Fe1 Ni3 in R-3m, #166 / PBEsol / DOS near EF (about ±0.2 eV) 1.209 states/eV per atom / mean Fermi velocity ⟨vF⟩ 2.689 10⁵ m/s / near-EF spin polarization -65.02 % / largest local magnetic moment (spin contribution) 2.434 μ_B; vs lab value: Fe1 Ni3 (Cu3Au type, Pm-3m): ordered moment = 2.99 μB (for Fe, ordered state)
K3 Na3 Ni1 O4 in P6_3mc, #186 / r2SCAN / largest local magnetic moment (spin contribution) 1.600 μ_B
ordered BiIn0.5Ga0.5O3 in P-6m2, #187, at p = 4.5 GPa / PET-OMat-S (machine-learned potential) / volume per atom 14.4 Å3/atom
Ba2TiNbSe6 in P-3m1 / PBEsol / a-axis lattice constant 7.018 angstrom / cell parameter along the c axis 5.871 angstrom / density 5.897 g/cc / mean nearest-neighbour distance 2.750 angstrom
hexagonal Li3P in P6_3/mmc, #194, (11-20) biaxial strain, ε∥ = +1%, ε⊥ = 0 / PBE / computed minimum vertical band gap 2.134 eV
open-framework Si (Si24) in Cmcm / RPBE (remark: doubtful) / arithmetic mean of the Voigt and Reuss shear moduli 47.40 GPa / polycrystalline Young's modulus (Hill) 117.2 GPa / Poisson's ratio νH in the Hill approximation 0.236 / HV (empirical estimate) 7.158 GPa / aggregate compressional wave velocity VP 8.131 km s⁻¹ / vt (polycrystal) 4.779 km s⁻¹; vs lab value: Si (Fd-3m): shear modulus = 64 GPa (300 K), Young's modulus = 165 GPa (bulk), Poisson's ratio = 0.28 (298 K), microindentation hardness = 1150 kgf/mm², longitudinal speed of sound = 9.04 km/s, transverse speed of sound = 5.32 km/s (298 K, quasi-isotropic)
ordered LuGa0.5Al0.5O3 in R3, #146 / PBEsol / bulk modulus K 193 GPa
F1 O1 V1 in R-3m, #166 / PBEsol (remark: doubtful: it includes the strain energy of another functional's geometry) / energy difference ΔE with respect to the R-3 phase 0.28 meV per atom
Cu2MnPtS4 in I-42m / MACE-MPA-0 (machine-learned potential) / elastic constant C44 24.72 GPa / Poisson's ratio νH in the Hill approximation 0.399 / aggregate compressional wave velocity VP 3.986 km s⁻¹ / vt (polycrystal) 1.637 km s⁻¹ / ΘD (elastic) 208.1 K
B19 TiPd in Pmma, #51, +1.5% axial strain in the [010] direction / PBE / lowest zone-centre optic mode frequency (negative when imaginary) 75.07 1/cm
CuAu-ordered GaAs0.5Sb0.5, biaxially strained by +2% in the (001) plane / PET-OMat-S (machine-learned potential) / lowest zone-centre optic mode frequency (negative when imaginary) 64.06 1/cm
F2 Ge1 in Pnma, #62 / PBE+D3(BJ) / volume per atom 16.4 Å3/atom; vs lab value: F2 Ge1 (P212121): volume = 16.73 Å³/atom (diffraction)
ordered In0.25Ga0.25Al0.5As0.25P0.5Sb0.25 in Pm, #6, [001]–[010] shear strain: +0.75% / WC (remark: doubtful: the gap is so narrow that the bands may be inverted) / hole effective mass (harmonic mean over directions) 0.152 m₀
MnCoB2 in Amm2 / PBE / volume per atom 8.1 Å3/atom
Cr1 P8 Ta1 in C2, #5, biaxially strained by +1% in the (001) plane / PBEsol / largest P–ligand distance in the first coordination shell 2.480 angstrom / out-of-plane strain normal to (001) -0.392 %
Si6 Ta2 Ti1 in C222, #21, -1% axial strain in the [010] direction / PBEsol / largest Ta–ligand distance in the first coordination shell 2.763 angstrom / average Poisson strain 0.145 %
Ga1 Ge2 Sb1 Te5 in P3m1, #156, -1.2% axial strain in the [0001] direction / rev-vdW-DF2 / volume per atom 28.3 Å3/atom
C3 Nb1 Ta1 Ti1 in I4mm, #107, -1% axial strain in the [110] direction / r2SCAN / a-axis lattice constant 3.124 angstrom / cell parameter along the c axis 13.30 angstrom / density 9.152 g/cc / mean nearest-neighbour distance 2.178 angstrom / distance from carbon to the closest atom in its first coordination shell 2.162 angstrom / largest C–ligand distance in the first coordination shell 2.303 angstrom
Ba2 O6 Sn1 Ti1 in P4/mmm, #123 / r2SCANh / computed minimum vertical band gap 3.295 eV
Ga1 In1 O4 Zn1 in R3m, #160, biaxially strained by +1% in the (0001) plane / MACE-MPA-0 (machine-learned potential) / energy relative to the unstrained structure 1.783 meV per atom / mean in-plane stress (negative in compression) 2.306 GPa
Ni1 Sb1 Te4 in P2/m, #10, biaxially strained by -0.8% in the (010) plane / PBEsol / DOS near EF (about ±0.2 eV) 0.597 states/eV per atom
ordered GeHf0.5Ti0.5O3 in I4mm, #107, at p = 6 GPa / r2SCAN / a-axis lattice constant 5.448 angstrom / cell parameter along the c axis 8.270 angstrom / density 6.327 g/cc / mean nearest-neighbour distance 1.950 angstrom / mean Ti-site bond distance (CN = 6) 1.958 angstrom
Al1 Cl3 in Pm-3m, #221 / r2SCAN / enthalpy of formation -1.45 eV per atom; vs lab value: Al1 Cl3 (C2/m): formation enthalpy = -704.3 kJ/mol (298.15 K, evaluated thermochemical table)
Ga1 Sb1 Se1 Te2 in Imm2, #44 / PBE / DOS near EF (about ±0.2 eV) 0.378 states/eV per atom